| Crystal | Space group | Functional | Mean atomic volume [Å³/atom] | expt. |
|---|---|---|---|---|
| As3Te4 | C2/m, no. 12 | r²SCAN+D3(BJ) | 27.9 | - |
| NiAu2 | I4/mmm, no. 139 | EAM (force field) | 15.1 | - |
| A15 V3As | Pm-3n | DFT (r2SCAN) | 13.1 | - |
| InAl4N4Sb | I-4, no. 82 | hybrid DFT (HSE06) | 13.9 | - |
| Ti2TaNbC4 | P4mm, no. 99 | MACE-MPA-0 (machine-learned potential) | 10.8 | - |
| Hf3N4 (hafnium(IV) nitride) | R-3m, no. 166 | DFT (r2SCAN) | 12.0 | Hf3N4 (I-43d): volume 10.75 Å³/atom (diffraction) |
| BaSb2Ga2O7 | R32, no. 155 | DFT-PBEsol | 17.9 | - |
| TaPt | Cmcm, no. 63 | EAM (force field) | 17.0 | - |
| Ca6SeTe4S | C2/m, no. 12 | PET-OMat-S (machine-learned potential) | 30.1 | - |
| LaCe2Sn3Bi6 | C2/m, no. 12 | DFT-PBEsol | 27.9 | - |
| CoGe (cobalt monogermanide) | Pnma, no. 62 | DFT (r2SCAN) | 12.8 | - |
| Nb2Ni3 | C2/m | PET-OMat-S (machine-learned potential) | 13.8 | - |